{"formula": "cubic zinc telluride", "xc": "r2SCAN0", "calculated VBM–CBM gap [eV]": 3.38, "experiment": "band gap = 2.26 eV"}
{"formula": "(001) rock salt zirconium carbide surface", "case": "film thickness 7.0 Å", "xc": "DFT (PBEsol)", "remark": "doubtful", "electron work function [eV]": 3.92, "experiment": "ZrC (Fm-3m): work function = 3.8 eV"}